First-principles data

| compound | symmetry | system | method | remark | result | lab value |
|---|---|---|---|---|---|---|
| KLa2I5 | I4/mcm | - | HSE06+D3 | - | E_hull (compound itself excluded from the hull) 51 meV/atom | - |
| monoclinic Nb2Mo2O11 | C2, #5 | - | DFT-HSE06 | - | calculated band gap E_g 3.13 eV | - |
| AlWO4 | C2/m | - | DD-r²SCANH with spin-orbit coupling | - | energy by which the lowest direct gap exceeds the band gap with the DD-r2SCANH functional 0.04 eV | - |
| triclinic Ba3Si2B6O16 | P-1, #2 | - | DD-r²SCANH with spin-orbit coupling | - | calculated band gap E_g 9.35 eV | - |
| trigonal Mg4Sb2O9 | P-3c1, #165 | - | DFT-r2SCAN | - | theoretical density 4.98 g/cc; E_hull (compound itself excluded from the hull) -13 meV/atom; cohesive energy E_c 4.87 eV per atom | - |
| orthorhombic CsLiZnS2 | P222, #16 | start: r²SCAN | G0W0@r²SCAN | - | smallest direct quasiparticle gap from G0W0 on top of r2SCAN 4.65 eV; E_g,dir − E_g (G0W0 on r2SCAN) 0.00 eV | - |
| orthorhombic KNa3HgTe3 | Pmm2, #25 | - | DFT-r2SCAN | - | magnetic moment 0.00 μ_B/atom | - |
| S2O3Cl3 | C2 | - | r²SCAN+D4 | - | theoretical density 2.07 g/cc | - |
| orthorhombic Na2Si2S5 | Cmcm, #63 | gap: HSE06, wavelength: 589, thickness: 500 | DFT-r2SCAN | - | calculated E_P at the smallest direct gap 0.29 eV | - |
| LiNbO3-type zinc metatitanate | - | - | r²SCANh | - | E_f -2.67 eV per atom | ZnTiO3 (R-3): formation enthalpy -309.1 kcal/mol (298 K) |
| orthorhombic Rb2K2O3 | Cmmm, #65 | - | a learned potential, harmonic, on a structure that the potential relaxed and DFT didn't | - | lowest Γ-point optical phonon frequency from a machine-learned potential (negative if imaginary) -21 cm-1; MLIP highest zone-center phonon frequency without the non-analytical correction 810 cm-1; lowest cell-doubling zone-boundary phonon frequency (MLIP, imaginary modes shown as negative) -13 cm-1; most negative phonon frequency (MLIP, 0 if no imaginary modes) -21 cm-1; maximum phonon frequency (machine-learning potential) 811 cm-1 | - |
| tetragonal Ta2FeB2 | P4/mbm, #127 | - | DFT-r2SCAN | - | magnetic moment 0.00 μ_B/atom | - |
| monoclinic iron(II) fluoride (FeF2) | C2/m, #12 | - | r²SCAN+U | - | maximum local moment m_max 3.46 Bohr magnetons; magnetisation μ_0M 0.43 T; energy gain of the FM state over the most stable alternative spin configuration -21 meV per magnetic atom | FeF2 (amorphous): saturation moment per atom 1.3 μB (film, approximate; saturated at high field, below 21 K, magnetization); FeF2 (rutile, P42/mnm): ordered moment 4.05 μB (powder, for Fe, neutron diffraction) |
| CsYCdSe3 | R3m | - | DFT-r2SCAN | - | magnetic moment 0.00 μ_B/atom | - |
| trigonal Hf3Cu2P4 | P-3m1, #164 | - | DFT-r2SCAN | - | E_f -1.00 eV per atom | - |
| cubic Cs2SrHgF6 | Fm-3m, #225 | - | DFT-r2SCAN | - | modulus of elasticity in shear 18 GPa; Young's modulus of elasticity 47 GPa | - |
| triclinic CsSnBSe3 | P-1, #2 | - | r²SCAN+rVV10 | - | E_f -0.63 eV per atom | - |
| SmRu2 | R-3m | - | DFT-PBE | 4f levels left out | calculated band gap E_g 0.00 eV | - |
| monoclinic Mg2Cr5S7 | Cm, #8 | - | DFT-r2SCAN | - | E_f -1.05 eV per atom | - |
| Eu3Mg2P2Br4 | P-3m1 | - | r²SCAN+rVV10 | - | atomic volume 28.9 Å^3/atom | - |
| monoclinic CuMg9O10 | C2/m, #12 | - | DFT-r2SCAN | - | maximum local moment m_max 0.68 Bohr magnetons; magnetisation μ_0M 0.00 T; energy gain of the FM state over the most stable alternative spin configuration -2 meV per magnetic atom | - |
| MnP-type molybdenum monoarsenide | - | - | the RPA on formation and cohesion (on PBEsol's orbitals) | from grey As | ΔE_f^RPA -0.30 eV per atom | - |
| K2CuMnF6 | Cmc21 | - | r²SCAN+U | - | E_f -2.72 eV per atom | - |
| cubic LiCa2In | Fm-3m, #225 | - | DFT-r2SCAN | - | theoretical density 2.92 g/cc; E_hull (compound itself excluded from the hull) -17 meV/atom; cohesive energy E_c 2.42 eV per atom; density of states at the Fermi level 0.55 per eV per atom | - |